Within r²SCAN+rVV10 shifted to the HSE06 gap, C11H12Cl2 (P-1, no. 2) is found to have a RI (long-wavelength limit) of 1.74, an electronic dielectric constant of 3.02, a refractive index at a wavelength of 589 nm of 1.77, an optical birefringence (λ → ∞) of 0.198, a Δn(589 nm) of 0.221 and a constringence of 33.
scheelite-type NH4ReO4 was studied in r²SCAN+rVV10 shifted to the HSE06 gap, where its RI (long-wavelength limit) equals 1.82, its electronic dielectric constant equals 3.33, its refractive index at a wavelength of 589 nm equals 1.86, its optical birefringence (λ → ∞) equals 0.020, its Δn(589 nm) equals 0.022 and its constringence equals 32. As measured, it has a refractive index of 1.679 (powder, at 589 nm, along c, grain immersion in white light).